Formula  Space group  System  Theory  Remark  Result  experimental value
Zr₂AlC MAX phase  P6₃/mmc  +1% [0001] uniaxial strain  WC  -  near-Fermi-level density of states (DOS, window half-width ≈ 0.2 eV) 0.346 states/eV per atom  -
Ga2Al3PSb4  R3m  +2% biaxial strain in the (0001) plane  PBEsol  -  calculated band gap E_g 0.00 eV  -
WSe₂ (tungsten diselenide)  -  ultrathin sheet, cell parameters taken from WS₂  r²SCAN  -  VBM depth below vacuum 5.16 eV  -
TlAsO4  I-4  -  LDA  doubtful: it relaxed to a cell whose proportions differ from the given one's by over 8%  electron effective mass m* 0.48 m_0  -
tetragonal HfWO₅  I4mm  -  PBEsol  doubtful  hole eff. mass (directional harmonic avg.) 1.495 m_0  -
cubic Mo₂Ni  Fm-3m  -  EAM (force field)  doubtful: the cell is unstable against strain in DFT  bulk modulus B 147 GPa  -
orthorhombic FeB (iron monoboride)  Pnma  under biaxial strain of -1% in the (001) plane  PBEsol  -  near-Fermi-level density of states (DOS, window half-width ≈ 0.2 eV) 0.791 states/eV per atom; spin polarization around the Fermi energy -77.79 %; largest on-site spin moment 1.148 μ_B; E(ε) − E(0) 2.688 meV atom⁻¹; average in-plane normal stress (+ tensile, − compressive) -5.489 GPa  unstrained FeB (Pnma): ordered moment 1.1 μB (for Fe, 4 K, magnetisation)
monoclinic AgAlSSe  Cc  -  PET-MAD-S 1.6+D3(BJ) (machine-learned potential)  -  volume per atom 22.4 Å^3/atom  -